DFT results

Ru2PtAl3 (Cmmm, No. 65) was studied in GGA-PBEsol, where its room-temperature resistivity equals 4.3 μΩ·cm.
Within GGA-PBEsol, NbNiSi (Imma, No. 74) is found to have a room-temperature resistivity of 26.2 μΩ·cm.
Ta2AsP (Pmc21) was studied in GGA-PBEsol, where its room-temperature resistivity equals 44.9 μΩ·cm.
PtCoO2 delafossite (+1.5% shear strain between [0001] and [11-20]) was studied in GGA-PBEsol, where its room-temperature resistivity equals 3.9 μΩ·cm. Experimentally, unstrained PtCoO2 (R-3m) has a resistivity of 1.82 μΩ cm (in the basal plane, 295 K, ion-beam-patterned bars).
Within r²SCAN, orthorhombic OsB2 (Pmmn, No. 59) (-2% biaxial strain in the (001) plane) is found to have a room-temperature resistivity of 20.3 μΩ·cm. In the lab, unstrained OsB2 (orthorhombic, Pmmn) shows a resistivity of 36 μΩ cm (ceramic, 300 K, four-probe ac resistivity).
Within GGA-PBEsol, Ni6Ge2Si (P-62m, No. 189) (+2% biaxial strain in the (0001) plane, other dimensions held) is found to have a room-temperature resistivity of 18.2 μΩ·cm.
Within r²SCAN, Pd3Sn (I4/mmm, No. 139) (on the lattice of Ni3Sn) is found to have a room-temperature resistivity of 2.3 μΩ·cm.
Within GGA-PBEsol, PtPdNi2Si2 (P4mm, No. 99) (+1.6% uniaxial strain along [001]) is found to have a room-temperature resistivity of 13.1 μΩ·cm.
CaAuAg (Imma, No. 74) was studied in GGA-PBEsol, where its room-temperature resistivity equals 16.7 μΩ·cm.
Nb3Mo4 (R3m, No. 160) was studied in GGA-PBEsol, where its room-temperature resistivity equals 5.7 μΩ·cm.
Hf3NbRh2 (P4/mmm, No. 123) was studied in GGA-PBEsol (remark: doubtful), where its room-temperature resistivity equals 27.9 μΩ·cm.
TaNb3CN (Imm2, No. 44) was studied in GGA-PBEsol (remark: doubtful), where its room-temperature resistivity equals 100.7 μΩ·cm.
Within r²SCAN, TiP-type ZrAs (P63/mmc, No. 194) (+3.6% shear strain between [11-20] and [0001]) is found to have a room-temperature resistivity of 38.6 μΩ·cm. Experiment gives unstrained ZrAs (P63/mmc) a resistivity of 393 μΩ cm (powder, 300 K, four-lead).
Hf3NbN4 (Pmm2) was studied in r²SCAN (remark: doubtful), where its room-temperature resistivity equals 125.8 μΩ·cm.
Within r²SCAN, V2CGe MAX phase is found to have a room-temperature resistivity of 29.4 μΩ·cm. In the lab, it shows a resistivity of 21 μΩ cm (295 K).
Mo2AuC (P63/mmc, No. 194) was studied in GGA-PBEsol, where its room-temperature resistivity equals 37.8 μΩ·cm.
NbVMo2 (P4/mmm, No. 123) was studied in GGA-PBEsol, where its room-temperature resistivity equals 4.9 μΩ·cm.
Within r²SCAN, Nb2Ta2CN3 (Pm, No. 6) is found to have a room-temperature resistivity of 24.4 μΩ·cm.
MgAuSb (F-43m, No. 216) (on the lattice of MgPtSb) was studied in r²SCAN (remark: doubtful), where its room-temperature resistivity equals 28.8 μΩ·cm.
Within GGA-PBEsol, Sr2PdSn3 (Cm) is found to have a room-temperature resistivity of 52.6 μΩ·cm.
Zr6C2B (P-31m) (on the lattice of Zr6C2N) was studied in r²SCAN, where its room-temperature resistivity equals 36.1 μΩ·cm.
LaAg5 (P6/mmm) was studied in GGA-PBEsol, where its room-temperature resistivity equals 21.8 μΩ·cm.
NiPdGaAl (F-43m) was studied in r²SCAN, where its room-temperature resistivity equals 11.1 μΩ·cm.
W2AgRh (Pmm2, No. 25) was studied in GGA-PBEsol, where its room-temperature resistivity equals 25.2 μΩ·cm.
Within GGA-PBEsol, Pd2AuIn2 (P3m1, No. 156) is found to have a room-temperature resistivity of 10.8 μΩ·cm.
Within r²SCAN, Ta4Mo (I4/m) is found to have a room-temperature resistivity of 20.0 μΩ·cm.
TiAg2 (P6/mmm, No. 191) was studied in GGA-PBEsol, where its room-temperature resistivity equals 28.5 μΩ·cm.
Within r²SCAN, Mg3Au2Ag (P4/mmm, No. 123) is found to have a room-temperature resistivity of 6.2 μΩ·cm.
Within r²SCAN, Ti2HfMoC4 (P2/m, No. 10) (on the lattice of Ti2WMoC4) is found to have a room-temperature resistivity of 33.5 μΩ·cm.
Mg4Rh3Ir (R-3m, No. 166) was studied in r²SCAN, where its room-temperature resistivity equals 5.1 μΩ·cm.
Within r²SCAN, ZrTa (P4/nmm, No. 129) (on the lattice of ZrMo) is found to have a room-temperature resistivity of 32.3 μΩ·cm.
L12 Pd3Ag was studied in r²SCAN, where its room-temperature resistivity equals 5.6 μΩ·cm.